CrAl8 [I4/mmm], (001) surface, 5.9 Å film; r2SCAN; work function φ: 4.46 eV
HfFePd$_6$ [#194], cobalt at the palladium position (CoPd) (site 2 of 2), on 1 of 24 sublattice sites; PBEsol; ΔE$_{sub}$: 0.98 eV
Hf$_2$WTiO$_8$ [#35], (0 1 0) surface plane, 10.1 Å thick film; PET-OMat-S (machine-learned potential); E$_{surf}$: 0.79 J/m²
Hg2Zn3S2Te3 [Imm2], (010) surface, 8.5 Å film; r2SCAN; VBM depth below vacuum: 4.97 eV
Mn$_4$FePtNi$_4$ [#83], (1 1 0) surface plane, 9.4 Å thick film; PBEsol; net magnetization: 2.15 μB per atom
Cd2HgS2Se [Cmc21]; Stillinger-Weber (force field); bulk modulus B: 59 GPa
Pt$_2$CuAl [#139], neutral vacancy on the copper sublattice (VCu), 32-atom cell, chemical potentials of the pure elements; r²SCAN+SOC (remark: doubtful: it includes the strain energy of another functional's geometry); formation enthalpy: 0.73 eV
CdHgS2 [I-42d], (110) surface, 4.1 Å film; optB88-vdW; VBM depth below vacuum: 5.83 eV
AuAg6In2 [C2/m], neutral Ag-on-In antisite, 36-atom cell; HSE06; DOS within ~0.4 eV of E$_F$: 0.246 states/eV per atom
Mo$_4$Co$_4$GeSi$_3$ [#5], arsenic at the silicon position (AsSi) (site 1 of 2), on 1 of 9 sublattice sites; HSE06; ΔE$_{sub}$: 2.01 eV
CoAuIn3 [P3m1], (11-20) surface, 9.0 Å film; r2SCAN; work function φ: 4.42 eV
Pb$_3$CdSnS$_5$ [#160]; MACE-MPA-0 (machine-learned potential); C$_{44}$: 28.77 GPa; isotropic Poisson ratio (VRH): 0.335; polycrystalline longitudinal sound velocity: 3.487 km s⁻¹; S-wave velocity of the polycrystalline material: 1.738 km s⁻¹; θ$_D$ from the mean sound velocity: 197.8 K
Ag$_4$Zn$_2$Sn$_2$S$_2$Te$_5$I [#1], dopant pair: middle; MACE-MPA-0 (machine-learned potential); energy change ΔE on forming the pair from isolated defects: -0.085 eV
Cu2CdSnSe2Te2 [Fmm2]; PET-OMat-S (machine-learned potential); cell volume per atom: 28.1 Å^3/atom
SrPt$_4$P$_6$ [#15]; r2SCAN; lattice parameter along the a axis: 8.297 angstrom; unit-cell edge length b: 8.018 angstrom; lattice constant c: 11.50 angstrom [experiment: a = 8.252 Å (X-ray diffraction, on the paper's own axes)]
SrNi$_2$Si$_2$ [#139], (1 0 1) surface plane, 3.7 Å thick film; HSE06 (remark: doubtful: it includes the strain energy of another functional's geometry); E$_{surf}$: 1.18 J/m²
Nb$_2$WSi$_2$ [#127]; LDA (remark: doubtful: it includes the strain energy of another functional's geometry); E$_{form}$: -0.54 eV atom⁻¹
Zr$_2$CoNiSb$_2$ [#122], (1 1 0) surface plane, 6.4 Å thick film; BEEF-vdW; work function φ: 4.18 eV
Be$_4$CdTe$_5$ [#119], (1 0 0) surface plane, 6.1 Å thick film; r2SCAN; E$_{surf}$: 0.40 J/m²
SrAg$_2$GaSn [#44], neutral gallium interstitial (Ga$_{\mathrm{i}}$), 25-atom cell, chemical potentials of the pure elements; r2SCAN; formation enthalpy: 1.32 eV
cubic BaZrO3 [Pm-3m], neutral F interstitial, 40-atom cell; TASK; net μ$_{spin}$ per cell: 1 μB; largest local magnetic moment (spin contribution): 0.660 μB
Ga$_5$PAs$_3$Sb [#160], (11$\bar{2}$0) surface plane, 8.1 Å thick film; PBEsol; electron affinity χ: 4.07 eV
BaInCrF$_6$ [#156], zinc at the indium position (ZnIn), on 1 of 6 sublattice sites; B3PW91; calculated max. energy gap near E$_F$: 2.600 eV; calculated HOMO-LUMO gap: 2.600 eV; net μ$_{spin}$ per cell: 19 μB; largest local magnetic moment (spin contribution): 2.847 μB
Cu2ZnSnS4 [Pmn21], Si substituting for Sn, 1 in 4; HISS; calculated max. energy gap near E$_F$: 2.235 eV; calculated HOMO-LUMO gap: 2.235 eV
TaWMoSi$_6$ [#107]; PET-MAD-S 1.6 (machine-learned potential); G$_{Hill}$: 165.4 GPa; polycrystalline Young's modulus (Hill): 382.0 GPa; C$_{11}$: 330.5 GPa; C$_{12}$: 111.1 GPa; C$_{13}$: 79.13 GPa; C$_{33}$: 471.1 GPa
Pt7Ag5 [Pmm2], Au substituting for Pt (site 1 of 5), 1 in 21; r2SCAN; ΔE$_{sub}$: -0.02 eV
KMg$_2$Cd$_2$As$_3$ [#166], (11$\bar{2}$0) surface plane, 8.8 Å thick film; PBEsol; E$_{surf}$: 0.51 J/m²
PdNi$_3$Ga$_3$Al [#146], neutral interstitial carbon atom (C$_{\mathrm{i}}$), supercell size: 32 atoms; LDA; DOS within ~0.4 eV of E$_F$: 0.262 states/eV per atom
BaBF$_5$ [#31], (1 0 0) surface plane, 7.4 Å thick film; PBEsol+D3; calculated direct gap E$_g$,dir: 6.860 eV
Y4PtSe2S [P2/m]; r²SCAN+SOC; DOS within ~0.4 eV of E$_F$: 0.522 states/eV per atom
GaAlBSb$_3$ [#8]; r2SCAN; cell volume per atom: 25.2 Å^3/atom
BiSF, oxygen at the sulfur position (OS) in a sheet, 14.3% O doping; HSE06; calculated max. energy gap near E$_F$: 2.732 eV; calculated HOMO-LUMO gap: 2.732 eV